First-principles data

Sn2Si (Imma)
functional: r²SCAN
volume: 29.6 Å³ per atom

marcasite-type FeSe2, +2% biaxial strain in the (010) plane
functional: GGA-PBE
volume: 17.3 Å³ per atom
experiment: unstrained FeSe2 (Pnnm): volume = 16.51 Å³/atom (148 K, diffraction)

TiTaO4 (Cmc21), at 5 GPa
functional: PET-OMat-S (machine-learned potential)
volume: 11.9 Å³ per atom

LiBaLaTeO6 (F-43m)
functional: GGA-PBE
volume: 13.1 Å³ per atom

Ag3Au3Sn2 (P-6m2)
functional: MACE-MPA-0 (machine-learned potential)
volume: 19.6 Å³ per atom

Ge2SiSn (Pmm2)
functional: LDA
volume: 24.2 Å³ per atom

NaCrWS4 (P2/m)
functional: GGA-PBEsol
volume: 19.2 Å³ per atom

thortveitite-type Ge2In2O7 (C2/m), +1% uniaxial strain along [010]
functional: PET-OMat-S (machine-learned potential)
volume: 13.5 Å³ per atom
experiment: unstrained Ge2In2O7 (C2/m): volume = 12.73 Å³/atom (300 K, diffraction)

AsGa2P (Pmn21)
functional: r²SCAN
volume: 21.4 Å³ per atom

GeRu2Si (P21), -2.25% uniaxial strain along [010]
functional: PET-OMAD-S (machine-learned potential)
volume: 13.4 Å³ per atom

Si3Sn3V10 (P-62m)
functional: PET-OMAD-S (machine-learned potential)
volume: 14.7 Å³ per atom

O3-LiNiO2, -1.6% biaxial strain in the (0001) plane
functional: GGA-PBEsol
volume: 8.1 Å³ per atom

O3TiY (P63/mmc)
functional: GGA-PBE
volume: 12.9 Å³ per atom
experiment: O3TiY (Pnma): volume = 11.47 Å³/atom (127 K, diffraction)

rock-salt GeS (Fm-3m)
functional: rev-vdW-DF2
volume: 19.8 Å³ per atom
experiment: GeS (Pnma): volume = 20.54 Å³/atom (diffraction)

Ga2SeTe (R3m), -2.25% biaxial strain in the (0001) plane
functional: r²SCAN+D3(BJ)
volume: 26.6 Å³ per atom

Ba2CuHgO4 (P4/mmm), +2.4% biaxial strain in the (100) plane
functional: PET-OMat-S (machine-learned potential)
volume: 19.6 Å³ per atom

MgO4Pb3 (P4mm)
functional: rev-vdW-DF2
volume: 18.7 Å³ per atom

MoRuN2 (C2/c)
functional: GGA-PBE
remark: doubtful: the cells may differ in a second way, such as a distortion that only some of them made, so their differences needn't come from the stated change
volume: 9.9 Å³ per atom

2H-Se2W, -3% uniaxial strain along [0001]
functional: PET-OMat-S+D3(BJ) (machine-learned potential)
volume: 19.5 Å³ per atom
experiment: unstrained Se2W (P63/mmc): volume = 20.26 Å³/atom (diffraction)

Cd3S2Se2Zn (Pm), -1.5% uniaxial strain along [010]
functional: Stillinger-Weber (force field)
volume: 24.7 Å³ per atom

GePt4Si3 (Pm), -0.5% biaxial strain in the (001) plane
functional: GGA-PBE
volume: 15.7 Å³ per atom

Ag3Co (Pmm2)
functional: GGA-PBE
volume: 16.2 Å³ per atom

As2B3Sb (Cc)
functional: PET-MAD-S 1.6 (machine-learned potential)
volume: 15.1 Å³ per atom

RhCoAs (Pnma), +2.4% uniaxial strain along [010]
functional: MACE-MPA-0 (machine-learned potential)
volume: 13.3 Å³ per atom
experiment: unstrained RhCoAs (Pnma): volume = 12.99 Å³/atom (diffraction)

CaO6SrTi2 (Cmmm), -2% biaxial strain in the (001) plane
functional: r²SCAN
volume: 11.3 Å³ per atom

KAg2SbS4 (I-42m)
functional: PET-OMAD-S (machine-learned potential)
volume: 24.8 Å³ per atom
experiment: volume = 25.01 Å³/atom (diffraction)

CdMg2Te5Zn2 (Imm2), -0.75% biaxial strain in the (010) plane
functional: r²SCAN
volume: 31.6 Å³ per atom

Mo3S5Se3Sn (P3m1)
functional: PBE+D3(BJ)
volume: 19.3 Å³ per atom

α-Li3N
functional: BLYP
volume: 11.2 Å³ per atom
experiment: volume = 11.36 Å³/atom (diffraction)

AlGa2N5Sc2 (R3m)
functional: PET-OMAD-S+D3(BJ) (machine-learned potential)
volume: 9.7 Å³ per atom

Be (P63/mmc), +1.6% biaxial strain in the (0001) plane
functional: optB86b-vdW
volume: 8.2 Å³ per atom
experiment: unstrained Be (P63/mmc): volume = 8.11 Å³/atom (diffraction)

NbS8TaW2 (Cmmm)
functional: PET-OMat-S (machine-learned potential)
volume: 19.6 Å³ per atom